Calculated properties

Compound, Space group, Case, Functional, Remark, Result, lab value
K2Zn2PAs, P-6m2, -, GGA-PBEsol, doubtful: two programs disagree under PBEsol, mean lattice thermal conductivity at 300 K 3.568 W/(m K); lattice thermal conductivity across the c axis at 300 K 4.830 W/(m K); mean lattice thermal conductivity at 300 K with a single isotope of each element 3.647 W/(m K), -
double perovskite Ba2ScNbO6, -, under an applied pressure of 16 GPa, GGA-PBEsol, doubtful: two programs disagree under PBEsol, mean lattice thermal conductivity at 300 K 7.572 W/(m K); mean lattice thermal conductivity at 300 K with a single isotope of each element 7.592 W/(m K), -
Mg2HfO4, "Pbam, No. 55", -, GGA-PBEsol, doubtful, mean lattice thermal conductivity at 300 K 6.072 W/(m K); mean lattice thermal conductivity at 300 K with a single isotope of each element 6.110 W/(m K), -
B3N2P, I-4m2, +1.5% biaxial strain in the (110) plane, GGA-PBEsol, doubtful: two programs disagree under PBEsol, mean lattice thermal conductivity at 300 K 158.9 W/(m K); lattice thermal conductivity across the c axis at 300 K 180.2 W/(m K); mean lattice thermal conductivity at 300 K with a single isotope of each element 173.0 W/(m K), -
WZ GaAs, -, -, PET-OMAD-S (machine-learned potential), -, mean lattice thermal conductivity at 300 K 27.11 W/(m K); lattice thermal conductivity across the c axis at 300 K 27.73 W/(m K); lattice thermal conductivity along the c axis at 300 K 25.86 W/(m K); mean lattice thermal conductivity at 300 K with a single isotope of each element 27.52 W/(m K), "GaAs (F-43m): thermal conductivity = 0.46 W/(cm K) (300 K), thermal conductivity = 0.455 W/(cm K) (300 K, lattice part), thermal conductivity = 46 W/(m K) (typical value)"
LaOI, "P4/nmm, No. 129", -, PET-OMat-S+D3(BJ) (machine-learned potential), -, mean lattice thermal conductivity at 300 K 5.096 W/(m K); lattice thermal conductivity across the c axis at 300 K 6.981 W/(m K); lattice thermal conductivity along the c axis at 300 K 1.327 W/(m K); mean lattice thermal conductivity at 300 K with a single isotope of each element 5.099 W/(m K), -
CdHgZn2Se4, "P-42m, No. 111", -, r²SCAN, doubtful, mean lattice thermal conductivity at 300 K 2.301 W/(m K); lattice thermal conductivity across the c axis at 300 K 2.505 W/(m K); lattice thermal conductivity along the c axis at 300 K 1.892 W/(m K); mean lattice thermal conductivity at 300 K with a single isotope of each element 2.329 W/(m K), -
zinc blende MgSe, "F-43m, No. 216", -, r²SCAN, -, mean lattice thermal conductivity at 300 K 26.76 W/(m K); mean lattice thermal conductivity at 300 K with a single isotope of each element 29.81 W/(m K), -
Ca3CdF8, Pm-3m, -, r²SCAN, doubtful: two programs disagree under PBEsol, mean lattice thermal conductivity at 300 K 5.172 W/(m K); mean lattice thermal conductivity at 300 K with a single isotope of each element 5.192 W/(m K), -
Sn2Si3, "R-3m, No. 166", -, PET-OMAD-S (machine-learned potential), -, mean lattice thermal conductivity at 300 K 20.29 W/(m K); lattice thermal conductivity across the c axis at 300 K 23.90 W/(m K); lattice thermal conductivity along the c axis at 300 K 13.07 W/(m K); mean lattice thermal conductivity at 300 K with a single isotope of each element 21.99 W/(m K), -
RbScS2, "P63/mmc, No. 194", -, PET-OMAD-S+D3(BJ) (machine-learned potential), -, mean lattice thermal conductivity at 300 K 5.172 W/(m K); lattice thermal conductivity across the c axis at 300 K 5.945 W/(m K); lattice thermal conductivity along the c axis at 300 K 3.625 W/(m K); mean lattice thermal conductivity at 300 K with a single isotope of each element 5.208 W/(m K), -
zinc-blende GaSb, F-43m, -, r²SCAN, -, mean lattice thermal conductivity at 300 K 39.59 W/(m K); mean lattice thermal conductivity at 300 K with a single isotope of each element 40.67 W/(m K), thermal conductivity = 0.33 W/(cm K) (zincblende)
Sc2InAl3N6, "P-3m1, No. 164", under biaxial strain of +1.6% in the (0001) plane, PET-OMAD-S (machine-learned potential), -, mean lattice thermal conductivity at 300 K 8.579 W/(m K); lattice thermal conductivity across the c axis at 300 K 8.852 W/(m K); lattice thermal conductivity along the c axis at 300 K 8.032 W/(m K); mean lattice thermal conductivity at 300 K with a single isotope of each element 8.582 W/(m K), -
ZrTiSi2O8, I-4m2, -, r²SCAN, -, mean lattice thermal conductivity at 300 K 10.18 W/(m K); lattice thermal conductivity across the c axis at 300 K 10.05 W/(m K); lattice thermal conductivity along the c axis at 300 K 10.44 W/(m K); mean lattice thermal conductivity at 300 K with a single isotope of each element 10.26 W/(m K), -
Al6As5Sb, "P-4m2, No. 115", under an applied pressure of 3 GPa, PET-OMAD-S (machine-learned potential), -, mean lattice thermal conductivity at 300 K 30.89 W/(m K); lattice thermal conductivity across the c axis at 300 K 34.17 W/(m K); lattice thermal conductivity along the c axis at 300 K 24.34 W/(m K); mean lattice thermal conductivity at 300 K with a single isotope of each element 31.11 W/(m K), -
InTe, "R-3m, No. 166", -, PET-OMat-S+D3(BJ) (machine-learned potential), doubtful, mean lattice thermal conductivity at 300 K 3.964 W/(m K); lattice thermal conductivity across the c axis at 300 K 5.190 W/(m K); lattice thermal conductivity along the c axis at 300 K 1.512 W/(m K); mean lattice thermal conductivity at 300 K with a single isotope of each element 4.013 W/(m K), "InTe (I4/mcm): thermal conductivity = 1 W/(m K) (300 K), thermal conductivity = 0.5 W/(m K) (300 K, lattice part, approximate), thermal conductivity = 1.2 W/(m K) (single crystal, along c, 300 K, less the electrons' part, PPMS thermal transport option)"
AgInTe2, P-4m2, -, PET-OMat-S (machine-learned potential), -, mean lattice thermal conductivity at 300 K 2.400 W/(m K); lattice thermal conductivity across the c axis at 300 K 2.540 W/(m K); lattice thermal conductivity along the c axis at 300 K 2.120 W/(m K); mean lattice thermal conductivity at 300 K with a single isotope of each element 2.409 W/(m K), "AgInTe2 (I-42d): thermal conductivity = 1.57 W/(m K) (polycrystal, 295 K, less the electrons' part, laser flash); AgInTe2 (chalcopyrite, I-42d): thermal conductivity = 1.55 W/(m K), thermal conductivity = 0.015 W/(cm K)"
SiGe3C4, "P-43m, No. 215", -, PET-OMAD-S+D3(BJ) (machine-learned potential), -, mean lattice thermal conductivity at 300 K 185.2 W/(m K); mean lattice thermal conductivity at 300 K with a single isotope of each element 320.7 W/(m K), -
wurtzite CdSe, "P63mc, No. 186", -, PET-MAD-S 1.6 (machine-learned potential), doubtful, mean lattice thermal conductivity at 300 K 7.287 W/(m K); lattice thermal conductivity across the c axis at 300 K 7.113 W/(m K); lattice thermal conductivity along the c axis at 300 K 7.634 W/(m K); mean lattice thermal conductivity at 300 K with a single isotope of each element 7.457 W/(m K), "thermal conductivity = 6.2 W/(m K) (wurtzite, single crystal), thermal conductivity = 6.2 W/(m K) (hexagonal, point group 6mm, single crystal, in the basal plane, 293 K), thermal conductivity = 6.9 W/(m K) (hexagonal, point group 6mm, single crystal, along c, 293 K)"
CdHgTe2, "P-4m2, No. 115", 4/4 superlattice, GGA-PBEsol, -, mean lattice thermal conductivity at 300 K 1.575 W/(m K); lattice thermal conductivity across the c axis at 300 K 1.643 W/(m K); mean lattice thermal conductivity at 300 K with a single isotope of each element 1.583 W/(m K), -
Cd3ZnS4, "R3m, No. 160", -, PET-MAD-S 1.6+D3(BJ) (machine-learned potential), -, mean lattice thermal conductivity at 300 K 6.020 W/(m K); lattice thermal conductivity across the c axis at 300 K 6.467 W/(m K); mean lattice thermal conductivity at 300 K with a single isotope of each element 6.213 W/(m K), -
CdP2, I4122, -, PET-MAD-S 1.6 (machine-learned potential), -, mean lattice thermal conductivity at 300 K 5.038 W/(m K); lattice thermal conductivity across the c axis at 300 K 4.128 W/(m K); lattice thermal conductivity along the c axis at 300 K 6.859 W/(m K); mean lattice thermal conductivity at 300 K with a single isotope of each element 5.132 W/(m K), "CdP2 (P43212): thermal conductivity = 15 W/(m K) (single crystal, 300 K)"
GeSi3, "P-4m2, No. 115", under biaxial strain of -0.75% in the (001) plane, r²SCAN, doubtful: two programs disagree under PBEsol, mean lattice thermal conductivity at 300 K 90.45 W/(m K); lattice thermal conductivity along the c axis at 300 K 80.89 W/(m K); mean lattice thermal conductivity at 300 K with a single isotope of each element 101.3 W/(m K), "Si0.75Ge0.25 (alloy, amorphous): thermal conductivity = 0.76 W/(m K) (film, differential 3-omega), thermal conductivity = 0.76 W/(m K) (298 K, sputtered film, out-of-plane)"
wakefieldite (YVO4), -, -, GGA-PBEsol, -, mean lattice thermal conductivity at 300 K 8.579 W/(m K); lattice thermal conductivity across the c axis at 300 K 7.551 W/(m K); lattice thermal conductivity along the c axis at 300 K 10.63 W/(m K); mean lattice thermal conductivity at 300 K with a single isotope of each element 8.587 W/(m K), "thermal conductivity = 7 W/(m K) (single crystal, along a, undoped, approximate literature average), thermal conductivity = 8.9 W/(m K) (in the basal plane, 295 K, quasi-one-dimensional flash method), thermal conductivity = 12.1 W/(m K) (along c, 295 K, quasi-one-dimensional flash method)"
MgSc2O4, "R3m, No. 160", -, r²SCAN, doubtful, mean lattice thermal conductivity at 300 K 17.60 W/(m K); lattice thermal conductivity along the c axis at 300 K 15.16 W/(m K); mean lattice thermal conductivity at 300 K with a single isotope of each element 17.70 W/(m K), -
rutile HfO2, P42/mnm, +1% biaxial strain in the (001) plane, PET-OMat-S (machine-learned potential), -, mean lattice thermal conductivity at 300 K 19.61 W/(m K); lattice thermal conductivity across the c axis at 300 K 16.21 W/(m K); lattice thermal conductivity along the c axis at 300 K 26.40 W/(m K); mean lattice thermal conductivity at 300 K with a single isotope of each element 19.71 W/(m K), "unstrained HfO2 (phase not stated): thermal conductivity = 1.73 W/(m K) (ceramic), thermal conductivity = 1.14 W/(m K) (298 to 698 K), thermal conductivity = 1.7 W/(m K) (298 K, typical insulator ceramic, specific gravity 9.0)"
BeHgS2, R3m, -, r²SCAN, doubtful: two programs disagree under PBEsol, mean lattice thermal conductivity at 300 K 2.886 W/(m K); lattice thermal conductivity across the c axis at 300 K 3.351 W/(m K); lattice thermal conductivity along the c axis at 300 K 1.956 W/(m K); mean lattice thermal conductivity at 300 K with a single isotope of each element 2.900 W/(m K), -
SnGe3O8, "C2/m, No. 12", -, PET-OMat-S (machine-learned potential), -, mean lattice thermal conductivity at 300 K 17.04 W/(m K); mean lattice thermal conductivity at 300 K with a single isotope of each element 17.60 W/(m K), -
Cu2InGaSe4, "I-42m, No. 121", -, PET-OMat-S (machine-learned potential), -, mean lattice thermal conductivity at 300 K 5.380 W/(m K); lattice thermal conductivity across the c axis at 300 K 5.614 W/(m K); lattice thermal conductivity along the c axis at 300 K 4.913 W/(m K); mean lattice thermal conductivity at 300 K with a single isotope of each element 5.423 W/(m K), -
Hg5SSe3Te, "Imm2, No. 44", -, GGA-PBEsol, "doubtful: two programs disagree under PBEsol; metallic, and in good metals electrons carry most of the heat; the lattice part leaves out scattering by electrons, so may be too high", mean lattice thermal conductivity at 300 K 0.524 W/(m K), -
ZnSnP2, "P-4m2, No. 115", under biaxial strain of -0.8% in the (001) plane, PET-MAD-S 1.6 (machine-learned potential), -, mean lattice thermal conductivity at 300 K 44.37 W/(m K); lattice thermal conductivity across the c axis at 300 K 46.04 W/(m K); lattice thermal conductivity along the c axis at 300 K 41.03 W/(m K); mean lattice thermal conductivity at 300 K with a single isotope of each element 53.39 W/(m K), "unstrained ZnSnP2 (I-42d): thermal conductivity = 4.2 W/(m K) (polycrystal, 300 K, flash thermal diffusivity)"
ScGaAl2N4, "Cmmm, No. 65", -, GGA-PBEsol, doubtful: two programs disagree under PBEsol, mean lattice thermal conductivity at 300 K 15.29 W/(m K); mean lattice thermal conductivity at 300 K with a single isotope of each element 15.37 W/(m K), -